DFT results

Calculations on KSbO3 in #148 (temperature: 300) with Boltzmann equation in PET-MAD, on a structure that the potential relaxed and DFT didn't yield a share of the lattice thermal conductivity that is tunnelling between modes at 300 K by the Boltzmann equation in a learned potential of 3.57 %, a share of the heat-carrying phonons' scattering that is by four-phonon collisions at 300 K by the Boltzmann equation in a learned potential of 4.1 %, a free path beyond which half of the heat is carried at 300 K by the Boltzmann equation in a learned potential of 33.6 nm, a lattice thermal conductivity along a at 300 K by the Boltzmann equation in a learned potential of 7.54 W/(m K), a lattice thermal conductivity along b at 300 K by the Boltzmann equation in a learned potential of 7.54 W/(m K) and a lattice thermal conductivity along c at 300 K by the Boltzmann equation in a learned potential of 3.16 W/(m K).

Calculations on calcium-ferrite-type CaCo2O4 (temperature: 300) with Boltzmann equation in PET-MAD, on a structure that the potential relaxed and DFT didn't yield a share of the lattice thermal conductivity that is tunnelling between modes at 300 K by the Boltzmann equation in a learned potential of 1.90 %, a share of the heat-carrying phonons' scattering that is by four-phonon collisions at 300 K by the Boltzmann equation in a learned potential of 3.0 %, a free path beyond which half of the heat is carried at 300 K by the Boltzmann equation in a learned potential of 66.5 nm, a lattice thermal conductivity along a at 300 K by the Boltzmann equation in a learned potential of 17.03 W/(m K), a lattice thermal conductivity along b at 300 K by the Boltzmann equation in a learned potential of 47.51 W/(m K) and a lattice thermal conductivity along c at 300 K by the Boltzmann equation in a learned potential of 19.83 W/(m K).

Calculations on Be2SiO4 in #31 (temperature: 300) with Boltzmann equation in PET-MAD, on a structure that the potential relaxed and DFT didn't yield a share of the lattice thermal conductivity that is tunnelling between modes at 300 K by the Boltzmann equation in a learned potential of 0.00 %, a share of the heat-carrying phonons' scattering that is by four-phonon collisions at 300 K by the Boltzmann equation in a learned potential of 2.0 %, a free path beyond which half of the heat is carried at 300 K by the Boltzmann equation in a learned potential of 130.3 nm, a lattice thermal conductivity along a at 300 K by the Boltzmann equation in a learned potential of 59.55 W/(m K), a lattice thermal conductivity along b at 300 K by the Boltzmann equation in a learned potential of 76.25 W/(m K) and a lattice thermal conductivity along c at 300 K by the Boltzmann equation in a learned potential of 91.93 W/(m K).

With Boltzmann equation in PET-MAD, on a structure that the potential relaxed and DFT didn't, we obtain for Cs3ScTe3 in Cmce (temperature: 300) a share of the lattice thermal conductivity that is tunnelling between modes at 300 K by the Boltzmann equation in a learned potential of 43.77 %, a share of the heat-carrying phonons' scattering that is by four-phonon collisions at 300 K by the Boltzmann equation in a learned potential of 15.0 %, a free path beyond which half of the heat is carried at 300 K by the Boltzmann equation in a learned potential of 5.4 nm, a lattice thermal conductivity along a at 300 K by the Boltzmann equation in a learned potential of 0.21 W/(m K), a lattice thermal conductivity along b at 300 K by the Boltzmann equation in a learned potential of 0.17 W/(m K) and a lattice thermal conductivity along c at 300 K by the Boltzmann equation in a learned potential of 0.26 W/(m K).

With Boltzmann equation in PET-MAD, on a structure that the potential relaxed and DFT didn't, we obtain for Na4PdPtO4 in #47 (temperature: 300) a share of the lattice thermal conductivity that is tunnelling between modes at 300 K by the Boltzmann equation in a learned potential of 1.47 %, a share of the heat-carrying phonons' scattering that is by four-phonon collisions at 300 K by the Boltzmann equation in a learned potential of 12.4 %, a free path beyond which half of the heat is carried at 300 K by the Boltzmann equation in a learned potential of 31.4 nm, a lattice thermal conductivity along a at 300 K by the Boltzmann equation in a learned potential of 8.35 W/(m K), a lattice thermal conductivity along b at 300 K by the Boltzmann equation in a learned potential of 34.41 W/(m K) and a lattice thermal conductivity along c at 300 K by the Boltzmann equation in a learned potential of 3.82 W/(m K).

Calculations on HfGeO4 in #141 (temperature: 300) with Boltzmann equation in PET-MAD, on a structure that the potential relaxed and DFT didn't yield a share of the lattice thermal conductivity that is tunnelling between modes at 300 K by the Boltzmann equation in a learned potential of 2.00 %, a share of the heat-carrying phonons' scattering that is by four-phonon collisions at 300 K by the Boltzmann equation in a learned potential of 4.0 %, a free path beyond which half of the heat is carried at 300 K by the Boltzmann equation in a learned potential of 52.2 nm, a lattice thermal conductivity along a at 300 K by the Boltzmann equation in a learned potential of 12.53 W/(m K), a lattice thermal conductivity along b at 300 K by the Boltzmann equation in a learned potential of 12.53 W/(m K) and a lattice thermal conductivity along c at 300 K by the Boltzmann equation in a learned potential of 16.55 W/(m K).

Calculations on NiB4O7 in #63 (temperature: 300) with Boltzmann equation in PET-OMat, on a structure that the potential relaxed and DFT didn't yield a share of the lattice thermal conductivity that is tunnelling between modes at 300 K by the Boltzmann equation in a learned potential of 2.33 %, a share of the heat-carrying phonons' scattering that is by four-phonon collisions at 300 K by the Boltzmann equation in a learned potential of 2.1 %, a free path beyond which half of the heat is carried at 300 K by the Boltzmann equation in a learned potential of 102.7 nm, a lattice thermal conductivity along a at 300 K by the Boltzmann equation in a learned potential of 25.56 W/(m K), a lattice thermal conductivity along b at 300 K by the Boltzmann equation in a learned potential of 26.20 W/(m K) and a lattice thermal conductivity along c at 300 K by the Boltzmann equation in a learned potential of 27.30 W/(m K).

With Boltzmann equation in PET-MAD, on a structure that the potential relaxed and DFT didn't, we obtain for ordered Hg0.5Zn0.5GeP2 in #82 (temperature: 300) a share of the lattice thermal conductivity that is tunnelling between modes at 300 K by the Boltzmann equation in a learned potential of 0.75 %, a share of the heat-carrying phonons' scattering that is by four-phonon collisions at 300 K by the Boltzmann equation in a learned potential of 11.0 %, a free path beyond which half of the heat is carried at 300 K by the Boltzmann equation in a learned potential of 196.3 nm, a lattice thermal conductivity along a at 300 K by the Boltzmann equation in a learned potential of 10.10 W/(m K), a lattice thermal conductivity along b at 300 K by the Boltzmann equation in a learned potential of 10.10 W/(m K) and a lattice thermal conductivity along c at 300 K by the Boltzmann equation in a learned potential of 8.91 W/(m K).

Calculations on ordered Hg0.25Cd0.5Zn0.25Se in #121 (temperature: 300) with Boltzmann equation in PET-MAD, on a structure that the potential relaxed and DFT didn't yield a share of the lattice thermal conductivity that is tunnelling between modes at 300 K by the Boltzmann equation in a learned potential of 6.29 %, a share of the heat-carrying phonons' scattering that is by four-phonon collisions at 300 K by the Boltzmann equation in a learned potential of 28.4 %, a free path beyond which half of the heat is carried at 300 K by the Boltzmann equation in a learned potential of 28.9 nm, a lattice thermal conductivity along a at 300 K by the Boltzmann equation in a learned potential of 1.57 W/(m K), a lattice thermal conductivity along b at 300 K by the Boltzmann equation in a learned potential of 1.57 W/(m K) and a lattice thermal conductivity along c at 300 K by the Boltzmann equation in a learned potential of 1.48 W/(m K).

Calculations on Hf6O6N6Te in #148 (temperature: 300) with Boltzmann equation in PET-MAD, on a structure that the potential relaxed and DFT didn't yield a share of the lattice thermal conductivity that is tunnelling between modes at 300 K by the Boltzmann equation in a learned potential of 7.49 %, a share of the heat-carrying phonons' scattering that is by four-phonon collisions at 300 K by the Boltzmann equation in a learned potential of 5.2 %, a free path beyond which half of the heat is carried at 300 K by the Boltzmann equation in a learned potential of 48.1 nm, a lattice thermal conductivity along a at 300 K by the Boltzmann equation in a learned potential of 6.99 W/(m K), a lattice thermal conductivity along b at 300 K by the Boltzmann equation in a learned potential of 6.99 W/(m K) and a lattice thermal conductivity along c at 300 K by the Boltzmann equation in a learned potential of 7.27 W/(m K).

Calculations on Ba7PbMn6O20 in Cm (temperature: 300) with Boltzmann equation in PET-OMat, on a structure that the potential relaxed and DFT didn't yield a share of the lattice thermal conductivity that is tunnelling between modes at 300 K by the Boltzmann equation in a learned potential of 36.03 %, a share of the heat-carrying phonons' scattering that is by four-phonon collisions at 300 K by the Boltzmann equation in a learned potential of 10.7 %, a free path beyond which half of the heat is carried at 300 K by the Boltzmann equation in a learned potential of 5.6 nm, a lattice thermal conductivity along a at 300 K by the Boltzmann equation in a learned potential of 0.76 W/(m K), a lattice thermal conductivity along b at 300 K by the Boltzmann equation in a learned potential of 1.47 W/(m K) and a lattice thermal conductivity along c at 300 K by the Boltzmann equation in a learned potential of 1.24 W/(m K).

Calculations on CsCuO in Cmcm (temperature: 300) with Boltzmann equation in PET-MAD, on a structure that the potential relaxed and DFT didn't yield a share of the lattice thermal conductivity that is tunnelling between modes at 300 K by the Boltzmann equation in a learned potential of 11.83 %, a share of the heat-carrying phonons' scattering that is by four-phonon collisions at 300 K by the Boltzmann equation in a learned potential of 19.3 %, a free path beyond which half of the heat is carried at 300 K by the Boltzmann equation in a learned potential of 2.7 nm, a lattice thermal conductivity along a at 300 K by the Boltzmann equation in a learned potential of 0.72 W/(m K), a lattice thermal conductivity along b at 300 K by the Boltzmann equation in a learned potential of 0.51 W/(m K) and a lattice thermal conductivity along c at 300 K by the Boltzmann equation in a learned potential of 1.90 W/(m K).

Experimentally, ZnS (F-43m) has a thermal conductivity of 0.26 W/(cm K), or 26 W/(m K) (zincblende, 300 K) and a thermal conductivity of 26.4 W/(m K) (zincblende, 273 K, mineral). With Boltzmann equation in PET-MAD, on a structure that the potential relaxed and DFT didn't, we obtain for zincblende ZnS in #216 (temperature: 300) a share of the lattice thermal conductivity that is tunnelling between modes at 300 K by the Boltzmann equation in a learned potential of 1.19 %, a share of the heat-carrying phonons' scattering that is by four-phonon collisions at 300 K by the Boltzmann equation in a learned potential of 22.7 %, a free path beyond which half of the heat is carried at 300 K by the Boltzmann equation in a learned potential of 426.2 nm, a lattice thermal conductivity along a at 300 K by the Boltzmann equation in a learned potential of 44.71 W/(m K), a lattice thermal conductivity along b at 300 K by the Boltzmann equation in a learned potential of 44.71 W/(m K) and a lattice thermal conductivity along c at 300 K by the Boltzmann equation in a learned potential of 44.71 W/(m K).

Measurements on PbMoO4 (I41/a) find a thermal conductivity of 1.5 W/(m K) (295 K, quoted from Pinnow et al.) and a thermal conductivity of 1.5 W/(m K) (along c). With Boltzmann equation in PET-MAD, on a structure that the potential relaxed and DFT didn't, we obtain for PbMoO4 in #14 (temperature: 300) a share of the lattice thermal conductivity that is tunnelling between modes at 300 K by the Boltzmann equation in a learned potential of 29.97 %, a share of the heat-carrying phonons' scattering that is by four-phonon collisions at 300 K by the Boltzmann equation in a learned potential of 12.4 %, a free path beyond which half of the heat is carried at 300 K by the Boltzmann equation in a learned potential of 5.4 nm, a lattice thermal conductivity along a at 300 K by the Boltzmann equation in a learned potential of 0.59 W/(m K), a lattice thermal conductivity along b at 300 K by the Boltzmann equation in a learned potential of 1.29 W/(m K) and a lattice thermal conductivity along c at 300 K by the Boltzmann equation in a learned potential of 1.08 W/(m K).

With Boltzmann equation in PET-MAD, on a structure that the potential relaxed and DFT didn't, we obtain for Mg2NbO2F3 in #6 (temperature: 300) a share of the lattice thermal conductivity that is tunnelling between modes at 300 K by the Boltzmann equation in a learned potential of 3.44 %, a share of the heat-carrying phonons' scattering that is by four-phonon collisions at 300 K by the Boltzmann equation in a learned potential of 5.5 %, a free path beyond which half of the heat is carried at 300 K by the Boltzmann equation in a learned potential of 22.4 nm, a lattice thermal conductivity along a at 300 K by the Boltzmann equation in a learned potential of 7.32 W/(m K), a lattice thermal conductivity along b at 300 K by the Boltzmann equation in a learned potential of 19.50 W/(m K) and a lattice thermal conductivity along c at 300 K by the Boltzmann equation in a learned potential of 3.80 W/(m K).

Experiment gives ScBO3 (R-3c) a thermal conductivity of 23 W/(m K) (along c, 300 K, absolute steady-state longitudinal heat flow). With Boltzmann equation in PET-MAD, on a structure that the potential relaxed and DFT didn't, we obtain for calcite-type ScBO3 in #167 (temperature: 300, grain: 20) a share of the lattice thermal conductivity that is tunnelling between modes at 300 K by the Boltzmann equation in a learned potential of 2.65 %, a share of the heat-carrying phonons' scattering that is by four-phonon collisions at 300 K by the Boltzmann equation in a learned potential of 6.0 %, a free path beyond which half of the heat is carried at 300 K by the Boltzmann equation in a learned potential of 29.3 nm, a lattice thermal conductivity along a at 300 K by the Boltzmann equation in a learned potential of 16.10 W/(m K), a lattice thermal conductivity along b at 300 K by the Boltzmann equation in a learned potential of 16.10 W/(m K) and a lattice thermal conductivity along c at 300 K by the Boltzmann equation in a learned potential of 17.06 W/(m K).

Calculations on calcite-type AlBO3 (temperature: 300) with Boltzmann equation in PET-MAD, on a structure that the potential relaxed and DFT didn't yield a share of the lattice thermal conductivity that is tunnelling between modes at 300 K by the Boltzmann equation in a learned potential of 1.27 %, a share of the heat-carrying phonons' scattering that is by four-phonon collisions at 300 K by the Boltzmann equation in a learned potential of 3.5 %, a free path beyond which half of the heat is carried at 300 K by the Boltzmann equation in a learned potential of 36.5 nm, a lattice thermal conductivity along a at 300 K by the Boltzmann equation in a learned potential of 41.00 W/(m K), a lattice thermal conductivity along b at 300 K by the Boltzmann equation in a learned potential of 41.00 W/(m K) and a lattice thermal conductivity along c at 300 K by the Boltzmann equation in a learned potential of 39.81 W/(m K).

Calculations on Pt2SnS3 in #62 (temperature: 300) with Boltzmann equation in PET-MAD, on a structure that the potential relaxed and DFT didn't yield a share of the lattice thermal conductivity that is tunnelling between modes at 300 K by the Boltzmann equation in a learned potential of 0.81 %, a share of the heat-carrying phonons' scattering that is by four-phonon collisions at 300 K by the Boltzmann equation in a learned potential of 3.2 %, a free path beyond which half of the heat is carried at 300 K by the Boltzmann equation in a learned potential of 70.4 nm, a lattice thermal conductivity along a at 300 K by the Boltzmann equation in a learned potential of 5.88 W/(m K), a lattice thermal conductivity along b at 300 K by the Boltzmann equation in a learned potential of 16.26 W/(m K) and a lattice thermal conductivity along c at 300 K by the Boltzmann equation in a learned potential of 6.71 W/(m K).

When MgO (Fm-3m) is measured, the thermal conductivity is 36 W/(m K) (cubic) and the thermal conductivity is 37.7 W/(m K) (298 K). Calculations on MgO in Fm-3m (temperature: 300) with Boltzmann equation in PET-OMat, on a structure that the potential relaxed and DFT didn't yield a share of the lattice thermal conductivity that is tunnelling between modes at 300 K by the Boltzmann equation in a learned potential of 0.59 %, a share of the heat-carrying phonons' scattering that is by four-phonon collisions at 300 K by the Boltzmann equation in a learned potential of 12.2 %, a free path beyond which half of the heat is carried at 300 K by the Boltzmann equation in a learned potential of 34.3 nm, a lattice thermal conductivity along a at 300 K by the Boltzmann equation in a learned potential of 44.90 W/(m K), a lattice thermal conductivity along b at 300 K by the Boltzmann equation in a learned potential of 44.90 W/(m K) and a lattice thermal conductivity along c at 300 K by the Boltzmann equation in a learned potential of 44.90 W/(m K).

Calculations on SnSeS in #91 (temperature: 300) with Boltzmann equation in PET-MAD, on a structure that the potential relaxed and DFT didn't yield a share of the lattice thermal conductivity that is tunnelling between modes at 300 K by the Boltzmann equation in a learned potential of 6.00 %, a share of the heat-carrying phonons' scattering that is by four-phonon collisions at 300 K by the Boltzmann equation in a learned potential of 4.0 %, a free path beyond which half of the heat is carried at 300 K by the Boltzmann equation in a learned potential of 70.7 nm, a lattice thermal conductivity along a at 300 K by the Boltzmann equation in a learned potential of 3.24 W/(m K), a lattice thermal conductivity along b at 300 K by the Boltzmann equation in a learned potential of 3.24 W/(m K) and a lattice thermal conductivity along c at 300 K by the Boltzmann equation in a learned potential of 3.66 W/(m K).

With Boltzmann equation in PET-MAD, on a structure that the potential relaxed and DFT didn't, we obtain for Li3Hf4Ni4In3Pb in R3m (temperature: 300) a share of the lattice thermal conductivity that is tunnelling between modes at 300 K by the Boltzmann equation in a learned potential of 6.43 %, a share of the heat-carrying phonons' scattering that is by four-phonon collisions at 300 K by the Boltzmann equation in a learned potential of 6.8 %, a free path beyond which half of the heat is carried at 300 K by the Boltzmann equation in a learned potential of 30.4 nm, a lattice thermal conductivity along a at 300 K by the Boltzmann equation in a learned potential of 2.86 W/(m K), a lattice thermal conductivity along b at 300 K by the Boltzmann equation in a learned potential of 2.86 W/(m K) and a lattice thermal conductivity along c at 300 K by the Boltzmann equation in a learned potential of 2.70 W/(m K).

Calculations on Mg3Zn5O8 in Pmn21 (temperature: 300) with Boltzmann equation in PET-MAD, on a structure that the potential relaxed and DFT didn't yield a share of the lattice thermal conductivity that is tunnelling between modes at 300 K by the Boltzmann equation in a learned potential of 2.19 %, a share of the heat-carrying phonons' scattering that is by four-phonon collisions at 300 K by the Boltzmann equation in a learned potential of 8.3 %, a free path beyond which half of the heat is carried at 300 K by the Boltzmann equation in a learned potential of 60.9 nm, a lattice thermal conductivity along a at 300 K by the Boltzmann equation in a learned potential of 30.20 W/(m K), a lattice thermal conductivity along b at 300 K by the Boltzmann equation in a learned potential of 12.59 W/(m K) and a lattice thermal conductivity along c at 300 K by the Boltzmann equation in a learned potential of 27.64 W/(m K).

Calculations on ZnBeTe2 in #160 (temperature: 300) with Boltzmann equation in PET-MAD, on a structure that the potential relaxed and DFT didn't yield a share of the lattice thermal conductivity that is tunnelling between modes at 300 K by the Boltzmann equation in a learned potential of 0.00 %, a share of the heat-carrying phonons' scattering that is by four-phonon collisions at 300 K by the Boltzmann equation in a learned potential of 13.0 %, a free path beyond which half of the heat is carried at 300 K by the Boltzmann equation in a learned potential of 249.7 nm, a lattice thermal conductivity along a at 300 K by the Boltzmann equation in a learned potential of 24.21 W/(m K), a lattice thermal conductivity along b at 300 K by the Boltzmann equation in a learned potential of 24.21 W/(m K) and a lattice thermal conductivity along c at 300 K by the Boltzmann equation in a learned potential of 21.98 W/(m K).

Calculations on NaAlSi3As2 in R3m (temperature: 300) with Boltzmann equation in PET-MAD, on a structure that the potential relaxed and DFT didn't yield a share of the lattice thermal conductivity that is tunnelling between modes at 300 K by the Boltzmann equation in a learned potential of 0.96 %, a share of the heat-carrying phonons' scattering that is by four-phonon collisions at 300 K by the Boltzmann equation in a learned potential of 11.9 %, a free path beyond which half of the heat is carried at 300 K by the Boltzmann equation in a learned potential of 36.4 nm, a lattice thermal conductivity along a at 300 K by the Boltzmann equation in a learned potential of 14.39 W/(m K), a lattice thermal conductivity along b at 300 K by the Boltzmann equation in a learned potential of 14.39 W/(m K) and a lattice thermal conductivity along c at 300 K by the Boltzmann equation in a learned potential of 1.39 W/(m K).